1. MoLa$_{6}$O$_{12}$ (space group R-3), +1.5% biaxial strain parallel to (10-10), zero out-of-plane strain: r2SCAN average nearest-neighbour interatomic distance 2.203 Å, shortest bond length from La to its first coordination sphere 2.338 Å, largest La–ligand distance in the first coordination shell 2.847 Å
2. CuTi$_{3}$ (space group Pm-3n): HSE06 incompressibility 130 GPa
3. Pd9AlSn2 (space group P-3m1): r2SCAN calculated band gap E$_{g}$ 0.0 eV
4. Al$_{3}$PtZr$_{3}$Ge$_{2}$ (space group P-62m): PET-OMat-S (machine-learned potential) modulus of rigidity (Hill average) 31.60 GPa, isotropic Young's modulus in the Voigt–Reuss–Hill (VRH) scheme 87.06 GPa, c$_{11}$ 143.0 GPa, c$_{12}$ 122.4 GPa, c$_{13}$ 84.66 GPa, c$_{33}$ 199.1 GPa
5. HgCdMg$_{2}$S$_{2}$Se$_{2}$ (space group Pmm2), +3% (010) biaxial strain: r2SCAN static relative permittivity 11
6. AlZr$_{2}$N (space group C2/m): HSE06 volume per atom 16 Å^3/atom
7. berndtite (SnS$_{2}$) (space group P-3m1), uniaxial [11-20] strain of +0.8%: rev-vdW-DF2 lowest q = 0 optical phonon frequency ν$_{opt}$ (minus sign if imaginary) 190.8 cm-1, lattice thermal conductivity (κ$_{xx}$ + κ$_{yy}$ + κ$_{zz}$)/3 at room temperature 9.059 W m-1 K-1, phonon thermal conductivity perpendicular to the c-axis at room temperature 12.51 W m-1 K-1, κ$_{L}$ along the c axis at room temperature 2.158 W m-1 K-1, κ$_{l}$,avg (300 K, no isotope scattering) 9.226 W m-1 K-1 [measured: SnS2 (P-3m1): thermal conductivity = 3.45 W/(m K) (nanostructure, 16 nm, in the basal plane, 295 K, microfabricated thermoelectric measurement platform)]
8. beta-Si$_{3}$N$_{4}$ (space group P6$_{3}$/m), uniaxial [0001] strain of +1%: PBEsol E(ε) − E(0) 1.565 meV atom⁻¹, uniaxial stress (tension positive) 4.763 GPa